Calculated properties

ordered Ta$_{0.6}$Nb$_{0.4}$C (space group C2/m), +2% uniaxial strain along [010] by PET-OMAD-S (machine-learned potential) → V/N 11.1 A^3/atom
Hf$_{2}$AlAuO$_{6}$ (space group Pmm2), at 5 GPa by PET-MAD-S 1.6 (machine-learned potential) → V/N 12.7 A^3/atom
ordered Mg$_{0.125}$Cd$_{0.5}$Zn$_{0.375}$O (space group Pm), -2.4% uniaxial strain along [001] by r2SCAN → V/N 13.9 A^3/atom
MoTi$_{2}$N$_{3}$ (space group I4/mmm), at 16 GPa by PBE → V/N 9.3 A^3/atom
NiO2 (space group I4/m) by vdW-DF2 → V/N 11.6 A^3/atom
MoReO$_{6}$ (space group P4/nmm) by PBEsol → V/N 13.5 A^3/atom
NbZrSr$_{2}$O$_{6}$ (space group P4/mmm), started as P4/mmm by PBE → V/N 14.0 A^3/atom
NaPSeTe (space group P3m1), at 4.5 GPa by MACE-MPA-0 (machine-learned potential) → V/N 28.2 A^3/atom
calcium lanthanum gold silicide (CaLaAuSi₃) (space group Amm2, No. 38), biaxial ε∥ = -0.75%, (001) plane by CHGNet 0.3.0 (machine-learned potential) → V/N 21.9 A^3/atom
14H-silicon carbide (space group P3m1), +1.6% uniaxial strain along [11-20] by PET-MAD-S 1.6 (machine-learned potential) → V/N 10.5 A^3/atom [observed: unstrained SiC (P3m1): volume = 10.35 Å³/atom (diffraction)]
α-cesium lead triiodide (space group Pm$\bar{3}$m), at 4 GPa by PBEsol → V/N 42.0 A^3/atom [observed: CsPbI3 (Pnma) at ambient pressure: volume = 44.39 Å³/atom (293 K, diffraction)]
ordered NaTa$_{0.5}$Nb$_{0.5}$O$_{3}$ (space group P4/mmm), +1.2% uniaxial strain along [110] by PET-OMat-S (machine-learned potential) → V/N 12.8 A^3/atom
VTa2MoSi8 (space group P4/mmm) by PET-OMat-S (machine-learned potential) → V/N 14.0 A^3/atom
ordered SnS$_{0.5}$Se$_{0.5}$ (space group P4/mmm) by LDA → V/N 24.5 A^3/atom
Al$_{2}$InAs$_{3}$ (space group P3m1) by PET-OMAD-S (machine-learned potential) → V/N 24.6 A^3/atom
Li$_{2}$Na$_{2}$OI$_{2}$ (space group I4/mmm) by PBEsol+D3 → V/N 21.0 A^3/atom
HfGe$_{4}$SiN$_{8}$ (space group C2/m), -1.5% uniaxial strain along [001] by PET-OMat-S (machine-learned potential) → V/N 10.4 A^3/atom
Y$_{4}$As$_{2}$Se$_{3}$ (space group P$\bar{6}$m2) by PBEsol → V/N 26.7 A^3/atom
TiSi (titanium monosilicide) (space group Cmmm) by PBEsol → V/N 14.1 A^3/atom
ordered ZrS$_{1.25}$Se$_{0.75}$ (space group P3m1) by PET-OMat-S+D3(BJ) (machine-learned potential) → V/N 22.8 A^3/atom
ZnNi$_{2}$Ta$_{3}$ (space group Fd$\bar{3}$m) by PBE → V/N 14.9 A^3/atom
Nb$_{3}$HfS$_{4}$O$_{4}$ (space group Cmmm) by LDA → V/N 15.2 A^3/atom
NbO$_{2}$ (niobium dioxide) (space group P$\bar{3}$m1) by PBE+D3(BJ) → V/N 12.6 A^3/atom [observed: NbO2 (I41/a): volume = 11.59 Å³/atom (diffraction)]
ordered CdSe$_{0.4}$Te$_{0.6}$ (space group Cm) by PET-OMAD-S (machine-learned potential) → V/N 31.7 A^3/atom
ordered Si$_{0.5}$Ge$_{0.25}$Sn$_{0.25}$ (space group P3m1), +0.75% uniaxial strain along [11-20] by PBE → V/N 25.1 A^3/atom
beta-germanium nitride, started as P63/m by PBE → V/N 13.0 A^3/atom
ordered Hf$_{0.5}$Zr$_{0.5}$N (space group P4/mmm) by r2SCAN → V/N 11.8 A^3/atom
Ga4Te2SeS (space group P3m1), P3m1 order with 25% unlike pairs by PBE+D3(BJ) → V/N 26.4 A^3/atom
PtNi4Zn5 (space group C2/m) by PBE → V/N 12.7 A^3/atom
PbSc$_{2}$La$_{2}$Si (space group I4mm) by PBEsol → V/N 26.7 A^3/atom
CsRb2Cr2F9 (space group P63/mmc) by PBE+U → V/N 18.3 A^3/atom
NbBiCa$_{2}$O$_{6}$ (space group P4/mmm) by PBE → V/N 15.4 A^3/atom